## MnZnSe2 in P-6m2
DFT-PBEsol results
average electron speed at the Fermi level: 2.827 10⁵ m/s
maximum local spin moment: 4.279 μ_B

## hexagonal sodium carbonate
PET-OMAD-S (machine-learned potential) results
mean atomic volume: 12.3 Å^3/atom
experiment: Na2CO3 (C2/m): volume 11.52 Å³/atom (diffraction)

## AlCu₃Ni₂ in No. 6, +2.4% equibiaxial strain in (001)
PET-OMat-S (machine-learned potential) results
mean atomic volume: 12.2 Å^3/atom

## h-BN in P63/mmc
DFT (LDA) results
mean atomic volume: 8.8 Å^3/atom
experiment: volume 9.04 Å³/atom (diffraction)

## Cu2PbO2 in C2/c
DFT-PBE results
mean atomic volume: 15.7 Å^3/atom
experiment: volume 15.08 Å³/atom (diffraction)

## Bi₄SeTe₅, two-dimensional crystal
DFT-PBE results
cell length a: 4.378 Å
lattice parameter b: 7.586 Å
mean nearest-neighbour distance: 3.053 Å
separation of the outermost nuclei along the surface normal: 7.641 Å
shortest center-to-vertex distance in the Se coordination polyhedron: 2.872 Å
largest Se–ligand distance in the first coordination shell: 2.915 Å

## lanthanum scandate (LaScO₃) in No. 156
MACE-MPA-0 (machine-learned potential) results
mean atomic volume: 14.3 Å^3/atom
experiment: LaScO3 (Pnma): volume 13.31 Å³/atom (diffraction)

## LiMo₂NaO₄ in No. 12, +0.8% equibiaxial strain in (100)
DFT-PBEsol results
mean density of states in a window of roughly ±0.2 eV centred on E_F: 0.116 states/eV per atom
E_strain: 1.485 meV/atom
mean in-plane normal stress in the tension-positive convention: 3.376 GPa

## Ba₃O₉PbSnZr in No. 38
TPSS results
m_e*: 0.25 m₀

## Co₃Ir₂Si₁₀ in No. 12
DFT-PBEsol results
mean atomic volume: 13.5 Å^3/atom

## rock-salt indium antimonide in No. 225
DFT-r2SCAN results
mean atomic volume: 28.2 Å^3/atom
experiment: InSb (F-43m): volume 33.98 Å³/atom (diffraction)

## N₄Si₂Zr in No. 122
HSE06@PBE results
calculated energy gap: 4.20 eV

## D023 zirconium trialuminide in No. 139
DFT-PBEsol results
cell length a: 3.986 Å
unit cell dimension c: 17.19 Å
calculated density: 4.187 g/cm3
mean nearest-neighbour distance: 2.820 Å
experiment: a = 4.009, c = 17.261 Å (diffraction), density 4.1 g/cm³ (tetragonal)

## L10 AuCu in P4/mmm, +2% biaxial strain in the (001) plane
PET-OMat-S (machine-learned potential) results
remark: without LO-TO splitting
highest phonon wavenumber at q = 0 (without LO–TO splitting): 185 cm-1

## CoCuAl2 in R3m, +3% biaxial strain in the (10-10) plane, other dimensions held
DFT-PBE results
mean nearest-neighbour distance: 2.546 Å
shortest center-to-vertex distance in the Al coordination polyhedron: 2.482 Å
largest Al–ligand distance in the first coordination shell: 2.963 Å

## Co₂MoP₄V in No. 187
DFT-PBEsol results
mean density of states in a window of roughly ±0.2 eV centred on E_F: 0.442 states/eV per atom

## AgLi₂N in No. 123
PET-OMat-S (machine-learned potential) results
K_0: 48 GPa

## Nb₂S₅ in No. 139
PET-MAD-S 1.6 (machine-learned potential) results
mean atomic volume: 34.3 Å^3/atom

## Pb2TiSnO6 in P4/mmm, on the lattice of Ca2TiSnO6
DFT-PBE results
calculated smallest valence-to-conduction band gap at the same k-point: 1.859 eV

## AlO₃Y in No. 156, +2% equibiaxial strain in (0001)
DFT-PBEsol results
cell length a: 3.382 Å
unit cell dimension c: 6.000 Å
calculated density: 4.578 g/cm3
mean nearest-neighbour distance: 1.980 Å
shortest center-to-vertex distance in the Al coordination polyhedron: 1.779 Å
largest Al–ligand distance in the first coordination shell: 1.960 Å
experiment: unstrained AlO3Y (perovskite, Pnma): density 5.37 g/cm³ (single crystal)

## fluorite-type cobalt disilicide in No. 225, +1.6% equibiaxial strain in (001)
rev-vdW-DF2 results
mean density of states in a window of roughly ±0.2 eV centred on E_F: 0.360 states/eV per atom
average electron speed at the Fermi level: 7.132 10⁵ m/s
E_strain: 4.284 meV/atom
mean in-plane normal stress in the tension-positive convention: 3.333 GPa

## ReO3-type tungsten trioxide, +1.6% strain along [001], no Poisson relaxation
DFT-PBEsol results
wavenumber of the lowest-lying optical phonon at the Brillouin zone centre (negative if imaginary): -346.4 cm-1

## PtSi₂Ti in No. 123
MACE-MPA-0 (machine-learned potential) results
E_form: -0.60 eV per atom

## O₈RhSr₄Ta in No. 12
SevenNet-0 (machine-learned potential) results
E_form: -2.59 eV per atom